DFT results

With GGA-PBEsol, we obtain for Eu2SiS4 in P21/m a cell length a of 6.445 Å, a lattice parameter b of 6.428 Å, a c of 7.900 Å and a lattice parameter β (conventional cell) of 108.0 deg. Experimentally, Eu2SiS4 (P21/m) has a = 6.524, b = 6.591, c = 8.205 Å (100 K, diffraction, on the paper's own axes). With r²SCAN, we obtain for PtRu₂Sc₃ in P4/mmm a cell length a of 3.232 Å, a c of 9.579 Å, a mass per unit volume of 8.832 g cm⁻³, an avg. NN distance rNN of 2.761 Å and a shortest interatomic distance d_min of 2.733 Å. Calculations on Lu substituting for Y (site 2 of 2) in Gd3YO6 in R-3 (1 in 4) with GGA-PBEsol yield a cell length a of 9.633 Å, a c of 11.34 Å, a ⟨d⟩ from the doped site to its 6 NNs of 2.226 Å and a change in average atomic volume of -0.389 %. Calculations on Ba₂S₃Y in C2/m with r²SCAN yield a cell length a of 7.393 Å, a lattice parameter b of 12.78 Å, a c of 7.549 Å, a mass per unit volume of 4.530 g cm⁻³, an avg. NN distance rNN of 2.911 Å and a lattice parameter β (conventional cell) of 109.1 deg. With r²SCAN, we obtain for Al₂CuMo₅ in P-4m2 a cell length a of 4.877 Å and a c of 5.021 Å. Calculations on Ag substituting for Sn in LN-type zinc metastannate (1/8 substitution) with r²SCAN yield a cell length a of 5.271 Å, a c of 14.02 Å, a ⟨d⟩ from the doped site to its 6 NNs of 2.110 Å and a change in average atomic volume of 0.036 %. Calculations on PbS₃Sn₂ in P-3m1 with GGA-PBEsol yield a cell length a of 4.086 Å and a c of 10.04 Å. With r²SCAN, we obtain for Mo substituting for Co in CoNiSi in Pnma (1/8 substitution) a cell length a of 5.081 Å, a lattice parameter b of 3.669 Å, a c of 6.976 Å, a ⟨d⟩ from the doped site to its 13 NNs of 2.599 Å and a change in average atomic volume of 3.533 %.